Calculated properties

* ZrRu2Si2 (space group I4/mmm): PBEsol K_0 203 GPa
* Ga5AlN3As3 (space group P31m, #157): PBEsol K_0 98 GPa
* SrHBr2 (space group Pm, #6): PET-OMAD-S+D3(BJ) (machine-learned potential) K_0 26 GPa
* LaPd2GeSb (space group P4/nmm, #129): PBEsol K_0 116 GPa
* V2Au3 (space group P4/nmm, #129): r2SCAN (remark: doubtful) K_0 146 GPa
* ordered LiAl0.5Ga0.5Te2 (space group I-4, #82): PET-MAD-S 1.6 (machine-learned potential) K_0 28 GPa
* Gd2S3-type scandium(III) oxide: MACE-MPA-0 (machine-learned potential) K_0 137 GPa [observed: Sc2O3 (Ia-3): bulk modulus 189 GPa (powder, equation of state)]
* TaMo3Ru10Co2 (space group I4/mmm, #139): SevenNet-0 (machine-learned potential) K_0 249 GPa